{"compound": "Mn2Ge", "space_group": "Fm-3m", "method": "r²SCAN", "density [g cm⁻³]": 5.70, "cohesive energy Ec [eV/atom]": 3.59}
{"compound": "SbSBr", "space_group": "Pmmn", "method": "r²SCAN+D4", "net magnetization [μB/atom]": 0.00}
{"compound": "HfI2", "space_group": "Pmn21", "method": "HSE06", "volume per atom [Å3/atom]": 35.0}
{"compound": "HgIn2Se4", "space_group": "P3m1", "method": "r²SCAN+rVV10", "volume per atom [Å3/atom]": 28.0, "experimental value": "HgIn2Se4 (I-4): volume 28.00 Å³/atom (diffraction)"}
{"compound": "zircon-type YAsO₄", "method": "r²SCAN", "density [g cm⁻³]": 4.81, "decomposition energy (negative if stable) [meV per atom]": -191, "cohesive energy Ec [eV/atom]": 5.68, "experimental value": "density 4.866 g/cm³ (chernovite, single crystal, calculated from X-ray cell)"}
{"compound": "NaCd₄As₃", "space_group": "R-3m", "method": "r²SCAN", "density [g cm⁻³]": 5.90, "decomposition energy (negative if stable) [meV per atom]": -9, "cohesive energy Ec [eV/atom]": 2.06, "density of states at the Fermi energy [per eV per atom]": 0.00}
{"compound": "Ba₂ThP₂", "space_group": "R-3m", "method": "PBEsol", "logarithmically averaged phonon energy ħω_log [meV]": 14.4, "electron–phonon coupling constant times mean square phonon energy [meV²]": 68}
{"compound": "MgB₂C₂", "space_group": "Pnnm", "method": "PET-OMAD, Reuss's bound at 300 K (on a structure that the potential relaxed and DFT didn't)", "KR (300 K, MLIP) [GPa]": 130}
{"compound": "Ta2Ir2B5", "space_group": "P-6m2", "system": "no spin", "method": "PBE", "formation enthalpy [eV/atom]": -0.44}
{"compound": "Mn₃PtC", "space_group": "Pm-3m", "method": "r²SCAN", "net magnetization [μB/atom]": 0.00}
{"compound": "Sr2AsBr", "space_group": "R-3m", "method": "PBE", "net magnetization [μB/atom]": 0.00}
{"compound": "zircon-type YCrO₄", "method": "PBEsol", "maximum on-site magnetic moment [μ_B]": 0.72, "μ0M [T]": 0.15, "magnitude of the spin polarization at the Fermi level [%]": 100, "energetic preference for ferromagnetism over the lowest-lying alternative ordering [meV per magnetic atom]": 12}
{"compound": "AlSiP", "space_group": "P3m1", "method": "r²SCAN", "bulk modulus [GPa]": 91}
{"compound": "CsTlF₂", "space_group": "R-3m", "method": "HSE06", "net magnetization [μB/atom]": 0.00}
{"compound": "CsSrBr₃", "space_group": "Imma", "method": "HSEsol", "calculated bandgap [eV]": 5.55}
{"compound": "TlF3", "space_group": "Pnma", "method": "r²SCAN+rVV10", "density [g cm⁻³]": 8.89, "cohesive energy Ec [eV/atom]": 3.32, "experimental value": "density 8.65 g/cm³ (orthorhombic)"}
{"compound": "SrPb₂WO₆", "space_group": "I4/m", "method": "r²SCANh", "volume per atom [Å3/atom]": 14.9}
{"compound": "AlNbBr₈", "space_group": "Cmcm", "method": "r²SCAN+D4", "lattice energy (E_latt) [kJ/mol]": 106.0}
{"compound": "Na₂Ba₂B₁₀O₁₇(OH)₂", "space_group": "C2", "method": "an optimally tuned hybrid (PBE-based)", "tuned short-range Fock exchange fraction α [%]": 33.8, "WF spread Ω for the orbital used to tune the hybrid [Å²]": 0.85}
{"compound": "ordered Fe₂Ga₀.₇₅Al₀.₂₅", "space_group": "Imm2", "method": "r²SCAN", "formation enthalpy [eV/atom]": -0.11}
{"compound": "Rb2BeF4", "space_group": "Pnma", "method": "r²SCAN", "density [g cm⁻³]": 3.73, "decomposition energy (negative if stable) [meV per atom]": -37, "cohesive energy Ec [eV/atom]": 4.57}
{"compound": "Li3Ge", "space_group": "Cmmm", "method": "PBE", "formation enthalpy [eV/atom]": -0.31}
{"compound": "Cr₂Te₂I", "space_group": "Pnma", "method": "r²SCAN+rVV10", "formation enthalpy [eV/atom]": -0.44}
{"compound": "K2BeF4", "space_group": "Pnma", "method": "r²SCAN0", "calculated bandgap [eV]": 10.81}
{"compound": "zinc-blende MgSe", "space_group": "F-43m", "method": "DD-RSH-CAM with spin-orbit coupling", "calculated bandgap [eV]": 4.48, "experimental value": "band gap 4.05 eV (zinc blende, 300 K)"}
{"compound": "BaZrN₂", "space_group": "R-3m", "method": "r²SCAN+rVV10", "formation enthalpy [eV/atom]": -1.43}
{"compound": "TlAl2F7", "space_group": "Pmma", "method": "r²SCAN+rVV10", "net magnetization [μB/atom]": 0.00}
{"compound": "AcBeGa", "space_group": "P63/mmc", "method": "r²SCAN", "formation enthalpy [eV/atom]": -0.30}
{"compound": "Li₂V₂O₅(SO₄)", "space_group": "Cm", "system": "no spin", "method": "r²SCAN+U", "volume per atom [Å3/atom]": 13.9}
{"compound": "CsSbBr₆", "space_group": "F-43m", "method": "r²SCAN+rVV10", "density [g cm⁻³]": 4.01, "decomposition energy (negative if stable) [meV per atom]": 33, "cohesive energy Ec [eV/atom]": 2.46}
{"compound": "Cr₂O₅", "space_group": "C2/m", "method": "r²SCAN+U", "density [g cm⁻³]": 3.31}
{"compound": "Ce₃Mn₂Ta₂O₁₂", "space_group": "P1", "method": "PBE", "maximum on-site magnetic moment [μ_B]": 3.96, "μ0M [T]": 0.00, "magnitude of the spin polarization at the Fermi level [%]": 0.0}